Calculated properties

compound & space group & method & average volume per atom [Å3/atom] & observed \\
\hline
tetragonal TlS & I4/mcm & vdW-DF2 & 30.4 & volume 25.76 Å³/atom (diffraction) \\
hydrophilite (CaCl₂) & - & LAK & 27.8 & volume 28.09 Å³/atom (diffraction) \\
grossular (Al₂Ca₃Si₃O₁₂) & - & MS2 & 10.4 & volume 10.40 Å³/atom (diffraction) \\
hcp Co & P6₃/mmc, hexagonal & r²SCAN0 & 12.8 & volume 11.07 Å³/atom (diffraction) \\
Os₄CeP₁₂ & Im3̄, cubic & OFR2 & 15.5 & - \\
Bi₇O₅F₁₁ & C2, monoclinic & optB88-vdW & 15.1 & volume 14.85 Å³/atom (293 K, diffraction) \\
CsIO3 & R3m & DFT-r2SCAN & 20.6 & volume 20.37 Å³/atom (296 K, diffraction) \\
Rb2TeI6 & Fm-3m & DFT (LDA) & 39.7 & - \\
RbSb & P212121 & rev-vdW-DF2 & 42.2 & volume 42.17 Å³/atom (diffraction) \\
tetragonal Heusler SnFeRh₂ & - & r²SCAN+D4 & 14.8 & - \\
H₄B₂O₄ & P2₁/c, monoclinic & r²SCAN+D4 & 8.6 & volume 8.98 Å³/atom (273 K, diffraction) \\
alpha-quartz-type GaAsO₄ & - & AM05 & 14.3 & volume 13.63 Å³/atom (293 K, diffraction) \\
VOCl & Pmmn & HSE06+D3 & 15.9 & volume 16.44 Å³/atom (diffraction) \\
IrSe₂ & Pnma, orthorhombic & HSE06+D3 & 18.7 & volume 19.35 Å³/atom (diffraction) \\
rhombohedral perovskite CsGeBr₃ & - & vdW-DF-cx & 34.2 & - \\
pyrite-type RuS₂ & - & vdW-DF2 & 16.6 & volume 14.72 Å³/atom (diffraction) \\
Gd3Ga5O12 & Ia-3d & HSEsol & 11.6 & volume 11.87 Å³/atom (diffraction) \\
antifluorite SnMg₂ & Fm3̄m, cubic & optB88-vdW & 26.0 & volume 25.80 Å³/atom (diffraction) \\
In₃La & Pm3̄m, cubic & rVV10 & 28.1 & - \\
zincblende BeS & F4̄3m, cubic & r²SCAN0 & 14.3 & - \\
1T-VSe2 & P-3m1 & revPBE & 30.6 & - \\
Mo₅Ge₃ & P6₃/mcm, hexagonal & r²SCAN-L & 15.3 & - \\
wurtzite AlN & P6₃mc, hexagonal & HSE06+D3 & 10.1 & volume 10.43 Å³/atom (diffraction) \\
YCsTe₃O₈ & R3̄, rhombohedral & LAK & 17.9 & volume 17.48 Å³/atom (298 K, diffraction) \\
FeOCl & Pmmn & DFT-PBE & 18.5 & volume 16.47 Å³/atom (diffraction) \\
tetragonal CeC2 & I4/mmm & SCAN & 15.2 & volume 16.21 Å³/atom (diffraction) \\
RuSe2 & Pa-3 & r²SCAN+D4 & 17.6 & volume 17.41 Å³/atom (diffraction) \\
cubic Laves phase Pt₂Pr & - & MS2 & 19.1 & volume 19.09 Å³/atom (diffraction) \\
jalpaite CuAg₃S₂ & - & DFT-r2SCAN & 18.3 & volume 18.41 Å³/atom (diffraction) \\
L12 Pt₃Y & - & B3LYP & 18.0 & volume 16.84 Å³/atom (diffraction) \\
SrSeO₄ & P2₁/c, monoclinic & DFT-PBE & 15.3 & volume 14.52 Å³/atom (diffraction) \\
orthorhombic PtSi & - & vdW-DF2 & 17.2 & volume 14.95 Å³/atom (diffraction) \\